Calculated properties

MnP-type ZrTe, P = 3 GPa
functional: DFT-LDA
V/N: 22.9 Å^3/atom
measured: ZrTe (Pnma) at ambient pressure: volume 24.20 Å³/atom (293 K, diffraction)

K4Na2AsBi [P-6m2]
functional: mTASK
electron band mass: 0.30 m_0